Task: estimate the a hybrid's calculation of manganese's light (HSE06 ΔSCF on r2SCAN+U's structure, scaled to measurement) result for Sr$_{2}$Ca$_{4}$OF$_{10}$ in R$\bar{3}$m (ion: Mn2+).
Answer: luminescence energy of divalent manganese 2.45 eV

Task: estimate the r2SCAN+rVV10 result for Be$_{2}$SiC$_{2}$ in P$\bar{4}$m2.
Answer: mean atomic volume 8.1 Å³/atom

Task: estimate the DFT-HSE06 result for CuCrO4 in P21/c.
Answer: calculated VBM–CBM gap 2.90 eV

Q: What does DFT-r2SCAN give for the (001) surface of SmFe2Si2 in I4/mmm?
A: The E$_{surf}$ is 1.90 J/m².

Q: What does DFT-HSE06 give for beta-chromium orthophosphate?
A: The calculated VBM–CBM gap is 4.33 eV.

Task: estimate the RPBE result for the (001) surface of Y6NiGa3Ge2 in P21/m.
Answer: ΔE$_{ads}$ of undissociated N$_{2}$ at the RPBE level -1.79 eV

Q: What does DFT-r2SCAN give for RbSc$_{19}$Zr$_{4}$O$_{4}$ in P$\bar{6}$m2?
A: The calculated VBM–CBM gap is 0.00 eV.

Task: estimate the r2SCAN+rVV10 result for the (110) surface of Tl3AgI4 in Pmmn.
Answer: E$_{surf}$ 0.27 J/m²